Computed values

ordered In₀.₁₂₅Ga₀.₆₂₅Sc₀.₂₅N [P4̄2m] (ε_[001] = -1%, uniaxial) was studied in GFN1-xTB (tight binding), where its atomic volume equals 11.9 Å³/atom.
InScZnO4 [R3m] was studied in MACE-MPA-0 (machine-learned potential), where its atomic volume equals 13.1 Å³/atom.
Within GGA-PBE, Cu₃InO₂ [P2] (ε_[100] = +2.4%, uniaxial) is found to have an atomic volume of 16.2 Å³/atom.
NiAl7 [P-6m2] was studied in EAM (force field) (remark: doubtful: it relaxed to a cell whose proportions differ from the given one's by over 8%), where its atomic volume equals 16.2 Å³/atom.
Within GGA-PBEsol, HfZr2TiO8 [Pmm2] is found to have an atomic volume of 10.4 Å³/atom.
Al₆MoTi [P4/mmm] (ε_[001] = -1%, uniaxial) was studied in LDA, where its atomic volume equals 14.4 Å³/atom.
Within GGA-PBE, NbCo2P [I41/amd] is found to have an atomic volume of 12.5 Å³/atom.
Within r²SCAN, MoN₂Nb [P3̄m1] (under 10 GPa) is found to have an atomic volume of 10.2 Å³/atom.
ordered Cd₀.₆Hg₀.₄Se [I4̄m2] ((110)-plane biaxial strain: -1.2%) was studied in GGA-PBEsol, where its atomic volume equals 28.4 Å³/atom.
ordered InP₀.₂₅As₀.₇₅ [Pmm2] was studied in GGA-PBEsol, where its atomic volume equals 27.5 Å³/atom.
Hf₂LaO₈Ta [I4̄] was studied in r²SCAN, where its atomic volume equals 12.3 Å³/atom.
ordered Ga₀.₅Al₀.₅As [P3m1] was studied in LDA, where its atomic volume equals 22.3 Å³/atom.
Within GGA-PBE, cubic calcium titanium trioxide [Pm3̄m] (under 1.5 GPa) is found to have an atomic volume of 11.6 Å³/atom. When CaTiO3 (Pnma) at ambient pressure is measured, the volume is 11.17 Å³/atom (298 K, diffraction).
Hg4ZnTe5 [I-4m2] was studied in GGA-PBE, where its atomic volume equals 35.3 Å³/atom.
Within SevenNet-0 (machine-learned potential), ordered Sn₀.₈₇₅Si₀.₁₂₅ [P3m1] is found to have an atomic volume of 34.2 Å³/atom.
Within GGA-PBE, Cd₂MgS₄Sn [Pmm2] is found to have an atomic volume of 29.2 Å³/atom.